Calculated properties

compound  space group  system  method  result  experiment
K2NiF4-type Ca2SiO4  -  -  PET-OMat-S (machine-learned potential)  volume 11 Å³/atom  Ca2SiO4 (P21/c): volume = 12.38 Å³/atom (diffraction)
tetragonal NbSiSe  P4/nmm  two-dimensional (2D) nanosheet, 2-layer slab  rVV10  cleavage energy 0.5 J/m2  -
monoclinic Sr4MgZnSb2As2  Cm  -  MACE-MPA-0+D3(BJ) (machine-learned potential)  volume 29 Å³/atom  -
hexagonal SrPdP(11-20) surface  P63/mmc  8.2 Å thin film  BLYP  work function 3.3 eV  -